| crystal | space group | case | theory | remark | result | experiment |
|---|---|---|---|---|---|---|
| Ta₃Pd₂ | No. 139 | - | DFT (PBEsol) | doubtful: it relaxed to a cell whose proportions differ from the given one's by over 8% | volume 16.4 Å³/atom | - |
| TaPd₂ | No. 63 | biaxially strained by +1.6% in the (001) plane | r2SCAN-L | - | volume 16.4 Å³/atom | unstrained TaPd2 (Immm): volume = 15.36 Å³/atom (diffraction) |
| RuP4 | C2221 | - | LDA+U | - | volume 15.1 Å³/atom | RuP4 (P-1): volume = 15.44 Å³/atom (diffraction) |
| B1 indium(III) arsenide | - | cell parameters taken from InP | HISS | - | calculated band gap 0.00 eV | unstrained InAs (cubic, F-43m): band gap = 0.36 eV (300 K) |